Computed values

## PdDySi (space group Pnma)
r²SCAN results
density: 8.82 g/cm³
states at Fermi level: 0.474 per eV per atom

## InAs on Al2In2AsSb3 at −1% strain, cation first
GGA-PBEsol results
size of the barrier's strain: 1.23 %

## Pd₂CsSi₂ (space group I4/mmm)
GGA-PBE results
volume: 26 Å³/atom

## BeGa2Se4 (space group I-4), (100) surface
HSE06, with the vacuum from r2SCAN results
ionisation energy by HSE06: 6.90 eV
electron affinity by HSE06: 4.08 eV

## Zr₁₂P₁₃Se₁₁(101) (space group Pmm2)
r2SCAN+rVV10 results
surface energy: 1.1 J/m2

## Ba₃Te₂O₉ (space group P6₃/mmc)
r²SCAN results
calculated least direct gap: 3.61 eV

## +0.5% strained H-Si(O)-S-Si-CH₃ dimer
VASP (PBE, half hole) results
Si 2p shift of the left atom: 1.13 eV
Si 2p shift of the right atom: 0.82 eV

## Pd₂Sc₃Gd₃Ge (space group P-62m)
GGA-PBE results
net moment: 2.6 μB/atom

## strontium nickel tungstate (Sr₂NiWO₆) (space group I4/m)
r2SCAN+U results
largest atomic moment: 1.71 μB
magnetisation: 0.00 T
lead of parallel spins over the best other order: -13 meV per magnetic atom
measured: ordered moment 1.9 μB (for Ni, give or take 0.2, at 1.5 K, by neutron diffraction, on a powder)

## Ga₂Sc₂ZnO₇ (space group P6₃mc)
r²SCAN results
volume: 11 Å³/atom

## Si: silicon with 2 B added and 3 Si removed, structure 1c20d2
r²SCAN results
energy from the start: -0.17 eV

## YOAt (space group R-3m)
HSE06+D3 results
calculated least direct gap: 2.36 eV
density: 7.49 g/cm³
energy above competing phases: 103 meV/atom

## MoTaTiB₆ (space group P-6m2)
r²SCAN results
energy of formation: -0.7 eV/atom

## NaRuAs (space group P4/nmm)
r2SCAN+rVV10 results
density: 5.87 g/cm³
cohesive energy: 4.10 eV/atom
states at Fermi level: 0.266 per eV per atom

## Rh₃Nb(10-10) (space group P6₃/mmc)
GGA-PBE results
work function: 4.9 eV

## LaNaPo₂ (space group R-3m), Hᵢ
r2SCAN+rVV10, against HSE06's band edges results
defect's donor level, below the conduction-band bottom: 1.17 eV
interstitial hydrogen's acceptor level above the valence-band top: 0.55 eV
defect's deepest level, from the nearer band edge: 0.55 eV

## PoOI₂ (space group P2₁/m)
r2SCAN+rVV10 results
energy of formation: -0.6 eV/atom

## RhTlSe₂ (space group R-3m)
r²SCAN results
net moment: 0.0 μB/atom

## SrPd2As2 (space group I4/mmm), (114) surface
r²SCAN results
surface energy: 0.8 J/m2

## bismuth sulfide chloride (BiSCl) (space group P2₁/m)
DD-RSH-CAM with spin-orbit coupling results
calculated excess of the least direct gap over the band gap by DD-RSH-CAM: 0.29 eV

## Ga₂PdLa (space group Cmcm)
r²SCAN results
density: 7.88 g/cm³
energy above competing phases: 53 meV/atom
cohesive energy: 4.23 eV/atom
states at Fermi level: 0.63 per eV per atom

## CoLaSi(001) (space group P4/nmm), spin-paired calculation
GGA-PBE results
work function: 2.3 eV
measured: CoLaSi (P4/nmm): work function 2.7 eV

## ScGeSbO₆ (space group P4₂nm)
r²SCAN results
energy of formation: -2.3 eV/atom

## Ca₃SbAs (space group Pnma)
HSE results
calculated least direct gap: 1.27 eV

## PbCd(BO3)2 (space group R-3)
HSE06+D3 results
energy of formation: -1.8 eV/atom

## BaSrCdTe3 (space group Pnma)
r2SCAN+rVV10 results
net moment: 0.0 μB/atom

## AuAgAc₂ (space group Fm-3m)
GGA-PBE results
net moment: 0.0 μB/atom

## OsZr(111) (space group Pm-3m)
GGA-PBE results
surface energy: 2.7 J/m2

## CdCl2-type magnesium dichloride
r2SCAN+rVV10 results
volume: 22 Å³/atom
measured: volume 21.88 Å³/atom (diffraction)

## UO2Br2 (space group Pmna), (010) surface
r2SCAN+rVV10 results
semilocal ionisation energy: 7.81 eV
semilocal electron affinity: 5.86 eV

## ScZn₂O₂N (space group P-3m1)
HSE06+D3 results
calculated band gap: 2.0 eV

## Ag₄Ni₃Ge (space group P-3), spin-paired calculation
r2SCAN+rVV10 results
energy of formation: 0.0 eV/atom